DFT results

ordered Mg<sub>0.5</sub>Zn<sub>1.5</sub>GeO<sub>4</sub> [R-3m] | DFT-r2SCAN | static k value: 11.0
CaSe<sub>2</sub>Y [R-3m] | rVV10 | E<sub>f</sub>: -1.89 eV atom⁻¹
CdPb2SSe2 [Cmc21] | DFT-PBEsol (remark: doubtful) | mean clamped-ion dielectric constant: 14.98 | mean long-wavelength refractive index: 3.870
NiPtSi [P3m1], +1.2% uniaxial deformation along [1-100] | DFT-PBEsol | bulk resistivity at room temperature: 11.5 μΩ·cm [lab value: unstrained NiPtSi (P-62m): resistivity 273 μΩ cm (polycrystal, 300 K, four-probe)]
post-perovskite MgGeO3 [Cmcm] | DFT-HSE06 | ρ: 5.309 g cm⁻³ | mean NN distance: 1.924 Å | a-axis lattice constant: 2.805 Å | length of lattice vector b: 9.337 Å | c-axis length: 6.923 Å | avg. distance from Ge to its 6 NNs: 1.900 Å [lab value: MgGeO3 (ilmenite, R-3): density 4.97 g/cm³]
AlSb, applied [110]–[001] shear of +0.75% | DFT-PBEsol | min. optical phonon freq. at Γ (imag. as negative): 311.6 cm-1
GaZn<sub>5</sub> [P-3m1] | DFT-PBEsol (remark: doubtful) | e-ph resistivity at room temperature (I ∥ ab): 6.072 μΩ·cm | c-axis resistivity due to electron-phonon scattering at room temperature: 7.992 μΩ·cm | total EPC strength λ: 0.646 | average distance an electron travels between collisions at room temperature: 10.02 nm
GeTi<sub>2</sub> [I4/mmm] | rVV10 | E<sub>f</sub>: -0.40 eV atom⁻¹
FeCo2AlC [P4/mmm], +1% biaxial strain in the (100) plane | DFT-r2SCAN | magnetic moment per atom: 0.81 μB per atom
BiInSb2Te6 [Imm2] | optB86b-vdW (remark: doubtful: it includes the strain energy of another functional's geometry) | E<sub>f</sub>: -0.09 eV atom⁻¹
AlHgSc<sub>2</sub> [P4/mmm] | DFT-PBEsol | DOS within ~0.4 eV of E<sub>F</sub>: 0.744 states/eV per atom | maximum zone-centre phonon frequency ω<sub>max</sub> of the modelled cell: 290.6 cm-1
L21 AlFe<sub>2</sub>Nb, (110) plane strained biaxially by +1% | DFT (LDA) | elastic strain energy: 3.291 meV per atom | average in-plane normal stress (+ tensile, − compressive): 4.520 GPa
ordered Sn<sub>0.5</sub>Si<sub>0.5</sub>PbO<sub>4</sub> [Immm] | DFT-PBEsol (remark: doubtful: the gap is so narrow that the bands may be crossed or inverted) | theoretical E<sub>g</sub>^dir: 0.059 eV
CGa<sub>2</sub>NV<sub>4</sub> [P-3m1] | PET-MAD-S 1.6 (machine-learned potential) | min. optical phonon freq. at Γ (imag. as negative): 100.0 cm-1
CMgN<sub>2</sub> [P6<sub>3</sub>/mmc] | DFT-r2SCAN | cell volume per atom: 10.8 Å³ per atom
Ca3Al4Cd2 [P-62m] | SCAN+rVV10 | E<sub>f</sub>: -0.31 eV atom⁻¹